Computed values

KGdRu2S6 [P4/mmm]
functional: PET-OMat-S (machine-learned potential)
G_VRH: 23.40 GPa
Hill-averaged Young's modulus: 64.58 GPa
elastic stiffness coefficient c11: 113.0 GPa
elastic stiffness coefficient c12: 67.12 GPa
elastic stiffness coefficient c13: 75.44 GPa
elastic stiffness coefficient c33: 162.5 GPa

rock-salt tin antimonide [#225], (001) plane strained biaxially by +1.6%
functional: SevenNet-l3i5 (machine-learned potential)
volume: 30 Å³/atom
observed: unstrained SnSb (Fm-3m): volume 28.79 Å³/atom (diffraction)

tetragonal Hf₂NbTiO₈ [#111], +1.5% biaxial strain in (001), no Poisson relaxation
functional: SevenNet-0 (machine-learned potential)
strain energy E_s: 6.769 meV per atom
mean in-plane stress σ_∥ (positive = tensile): 6.471 GPa

cubic cesium lead chloride
functional: SevenNet-0 (machine-learned potential)
minimum optical phonon frequency ω_min at the Γ point (imaginary modes negative): 20.59 cm-1

cubic Co₂HgCd [#225]
functional: MACE-MPA-0 (machine-learned potential)
remark: not the ground state
B_0: 110 GPa

Fe2CoNi2 [I4mm], -1.2% uniaxial strain along [001]
functional: GGA-PBEsol
volume: 11 Å³/atom

zircon-type yttrium phosphate, shear strain of +4.5% between the [100] and [001] directions
functional: PET-MAD-S 1.6 (machine-learned potential)
strain energy E_s: 5.789 meV per atom
stress in shear: 3.422 GPa

tetragonal PbSn₄SeTe₄ [#139], (001) plane strained biaxially by -1%
functional: GGA-PBEsol
strain along the (001) plane normal: 0.102 %

MgCdZnO3 [Cm], +4.5% shear strain between [010] and [001]
functional: HSE03
calculated minimum vertical band gap: 2.177 eV

tetragonal Ba₂PbSnO₆ [#123]
functional: MACE-MPA-0 (machine-learned potential)
B_0: 117 GPa

rhombohedral CsCdP₃O₆ [#146]
functional: mBJ
effective mass of electrons: 1.13 m₀

monoclinic Mg₂Zn₂SSe₃ [#6]
functional: GGA-PBEsol
calculated minimum vertical band gap: 1.748 eV

rhombohedral Li₄MnCo₃O₈ [#166]
functional: optB88-vdW
magnetic moment: 0.1 μB per atom

tetragonal ZnHgSe₂ [#115]
functional: LDA
remark: doubtful
G_VRH: 20.06 GPa
Hill-averaged Young's modulus: 54.48 GPa
elastic stiffness coefficient c11: 94.45 GPa
elastic stiffness coefficient c12: 40.29 GPa
elastic stiffness coefficient c13: 56.04 GPa
elastic stiffness coefficient c33: 82.67 GPa

GeBiSbTe₄, 2D sheet, uniaxial Δa/a_0 = -1.5%, with a the shortest lattice vector
functional: GGA-PBEsol
effective mass of electrons: 0.10 m₀

CoNiCu [P3m1]
functional: GGA-PBEsol
magnetic moment: 0.7 μB per atom

monoclinic V₂PAsS₆ [#8]
functional: r²SCAN
remark: doubtful: it includes the strain energy of another functional's geometry
formation energy per atom: -0.7 eV/atom

trigonal Al₄TeSe₂S [#156]
functional: PET-MAD-S 1.6+D3(BJ) (machine-learned potential)
formation energy per atom: -0.7 eV/atom

Sb4GaVO10 [Cm]
functional: GGA-PBE
smallest first-neighbour distance of vanadium: 1.718 angstrom
longest center-to-vertex distance in the V coordination polyhedron: 1.731 angstrom

trigonal Be₂TaScGe₂ [#164], at 4 GPa
functional: rSCAN
calculated VBM–CBM gap: 0.0 eV

α-magnesium hydride [#136]
functional: GGA-PBEsol
volume: 10 Å³/atom
observed: volume 10.27 Å³/atom (diffraction)

W2Mo2Se3Te5 [P3m1]
functional: HSE
calculated minimum vertical band gap: 1.020 eV

monoclinic GeSi₂O₆ [#5], +1% biaxial strain in (001), no Poisson relaxation
functional: r²SCAN
effective mass of electrons: 0.52 m₀

tetragonal perovskite BTO, (100) plane strained biaxially by +2.4%
functional: rigid-ion Morse (force field)
remark: doubtful
volume: 13 Å³/atom
observed: unstrained BaTiO3 (P4mm): volume 12.86 Å³/atom (diffraction)